Simulation summary

When MgFePt2 (P4/mmm, no. 123) (+1% (001) biaxial strain) is calculated with PBEsol+DMFT, the largest lasting moment of a d shell in the paramagnet is 2.826 μB and the largest instantaneous moment of a d shell is 2.971 μB. We ran SevenNet-0 (machine-learned potential) on AgRu7 (P4/mmm) (on the lattice of AgCu7) (remark: without LO-TO splitting) and found that its top optical phonon is 301 cm-1. When SrAg2PbCl6 (R-3, no. 148) (uniaxially strained by +1.5% along [1-100]) is calculated with GGA-PBEsol (remark: without LO-TO splitting), the top optical phonon is 226 cm-1. When Mn3AgAs (P-4m2) is calculated with GGA-PBEsol, the density of states within about 0.4 eV of the Fermi level is 0.842 states/eV per atom, the highest zone-centre vibration of the computed cell is 304.5 cm⁻¹ and the largest spin moment on one atom is 3.461 μB. We ran HSE on SrAl2 (Imma) and found that its density of states within about 0.4 eV of the Fermi level is 0.243 states/eV per atom. When MgHgGe2As4 (I-4, no. 82) is calculated with SCAN (remark: doubtful: the gap is so narrow that the bands may be crossed or inverted), the theoretical smallest direct gap is 0.095 eV. When Mg3ZnSi2O8 (P-3m1, no. 164) is calculated with rigid-ion Morse (force field), the bulk modulus is 113 GPa. When PtSn (Pnma, no. 62) is calculated with r²SCAN, the energy of formation is -0.53 eV/atom. In the lab, PtSn (P63/mmc) shows a formation enthalpy of -117 kJ/mol, or -0.607 eV per atom (give or take 0.022, at 298 K, by direct calorimetry).